compound & space group & system & theory & remark & result & observed \\
\hline
PbCdSnTe3 & Imm2 & - & PBEsol & - & formation energy per atom -0.3 eV per atom & - \\
BaCaAuAs & F-43m & - & SCAN & - & formation energy per atom -1.1 eV per atom & - \\
Lu3MoO6 & R-3 & in the Y3MoO6 lattice & HSE06 & - & magnetic moment 0.3 μB/atom & - \\
CoGe2 & Pnnm & - & PBEsol & - & electrical resistivity at 300 K 32 uOhm cm & CoGe2 (phase not stated): resistivity = 35 μΩ cm \\
Sr4P2HBr & R-3m & - & r2SCAN & without LO-TO splitting & top zone-centre optical mode 652 cm⁻¹ & - \\
ordered AgIn0.5Ga0.5S2 & I-4 & - & r2SCAN & - & cell volume per atom 23 A^3/atom & - \\
1T-TiS2 & - & under +3.38% shear between [11-20] and [1-100] & GFN1-xTB (tight binding) & without LO-TO splitting & top zone-centre optical mode 312 cm⁻¹ & - \\
PbSn2Te2Se & C2 & - & PET-OMat-S (machine-learned potential) & - & cell volume per atom 32 A^3/atom & - \\
BaSr3Pd & Pm-3m & - & TPSS & - & formation energy per atom -0.2 eV per atom & - \\
AgPtNiZn & I-4m2 & - & PBEsol & - & cell volume per atom 14 A^3/atom & - \\
K3AuO2 & Ibam & - & SevenNet-l3i5 (machine-learned potential) & - & formation energy per atom -1.0 eV per atom & - \\
ordered Zr0.5Ti0.5As & P-6m2 & - & PET-OMat-S (machine-learned potential) & - & lowest optical-branch frequency at the BZ center (negative for an imaginary mode) 97.40 cm⁻¹ & - \\
RbCaCO3F & P-6m2 & - & LDA & - & electron effective mass m* 0.55 m_0 & - \\
TlSiS3 & P-31m & +0.5% biaxial strain in the (0001) plane & HISS & - & theoretical bandgap energy 1.1 eV & - \\
zinc-blende BeS & F-43m & +1.5% equibiaxial strain in (110) & r2SCAN & - & cell volume per atom 15 A^3/atom & - \\
Nb5Cr & Cmmm & 20 GPa & AM05 & - & near-Fermi-level density of states (DOS, window half-width ≈ 0.2 eV) 1.148 states/eV per atom & - \\
La2AuAg3 & Pmm2 & 4 GPa & r2SCAN & without LO-TO splitting & top zone-centre optical mode 171 cm⁻¹ & - \\
ordered AlAs0.5Sb0.5 & I-42d & - & PET-MAD-S 1.6 (machine-learned potential) & without LO-TO splitting & top zone-centre optical mode 362 cm⁻¹ & - \\
BaZnGe & P63/mmc & - & r2SCAN & - & cell volume per atom 28 A^3/atom & volume = 27.68 Å³/atom (diffraction) \\
ordered Zr0.5Ti0.5Te3 & Pm & - & PBEsol+DMFT & - & highest long-lived on-site d-electron moment in the paramagnetic (PM) phase 0.000 μ_B; largest instantaneous d-shell magnetic moment 1.578 μ_B; quasiparticle mass enhancement 1/Z 1.040 & - \\
ordered Cs0.5K1.5Te & P-4m2 & - & PBEsol & without LO-TO splitting & top zone-centre optical mode 122 cm⁻¹ & - \\
Ra2LaMoO6 & Fm-3m & -1.5% equibiaxial strain in (001) & r2SCAN & without LO-TO splitting & top zone-centre optical mode 779 cm⁻¹ & - \\
SrAgGa3 & I4mm & - & r2SCAN & - & near-Fermi-level density of states (DOS, window half-width ≈ 0.2 eV) 0.324 states/eV per atom; unscreened plasma energy averaged over polarisation directions 6.078 eV; intraband plasma energy for polarisation parallel to the basal plane 6.356 eV; c-axis Drude plasma frequency 5.481 eV; direction-averaged ρλ 12.89 10⁻¹⁶ Ω m²; basal-plane ρλ 11.67 10⁻¹⁶ Ω m² & - \\
Sr2Mg2HfScAu4 & C222 & - & PET-OMat-S (machine-learned potential) & - & K0 57 GPa & - \\
CdSc2S4 & P-42m & - & N12 & without LO-TO splitting & top zone-centre optical mode 348 cm⁻¹ & - \\
Y3As2Bi & P-3m1 & +1.6% biaxial strain in the (0001) plane, other dimensions held & HSE06 & - & lowest optical-branch frequency at the BZ center (negative for an imaginary mode) 79.33 cm⁻¹ & - \\
4H-ZnS & P63mc & at 2.5 GPa & vdW-DF2 & - & cell volume per atom 21 A^3/atom & ZnS (4-layer polytype, P63mc) at ambient pressure: volume = 19.81 Å³/atom (diffraction) \\
NaScGeO4 & I-4 & - & SCAN+rVV10 & - & formation energy per atom -2.5 eV per atom & - \\
Pb4MgS5 & R-3m & - & r2SCAN & - & cell volume per atom 25 A^3/atom & - \\
TlNbO3 & R3m & - & HSE12 & without LO-TO splitting & top zone-centre optical mode 652 cm⁻¹ & - \\
WCo2 & Fd-3m & - & PBEsol & - & cell volume per atom 12 A^3/atom & - \\
KLuO2 & P6_3/mmc & - & PBEsol & - & directional harmonic mean hole mass ⟨1/mh*⟩⁻¹ 1.210 m_0 & - \\